Calculated properties

crystal; symmetry; system; measured; functional; magnetization M [μB/atom]
LuMn2Ge2; Fmmm; -; -; r²SCAN-L; 0.81
BaSr2NiO4; C2/c; at 7.5 GPa; -; rev-vdW-DF2; 0.25
Hf2TiAl; Fm-3m; -; -; LDA; 0.21
Fe8Co2GaSn; I4/mmm; -; -; LDA; 1.71
cubic strontium ferrate(IV); -; +1.5% biaxial strain in the (110) plane; unstrained SrFeO3 (Pm-3m): saturation moment per atom 0.7 μB (in a saturating field, 4 K, pulsed-field magnetization along [111]); HSE06; 0.80
ScZrRuCo; F-43m; on the lattice of ScZrRuIr; -; HSE06; 0.15
VInF3; Pm-3m; -3% biaxial strain in the (111) plane; -; PBE0; 0.00
L10 MnPd; P4/mmm; +0.5% biaxial strain in the (001) plane; -; r2SCAN; 0.00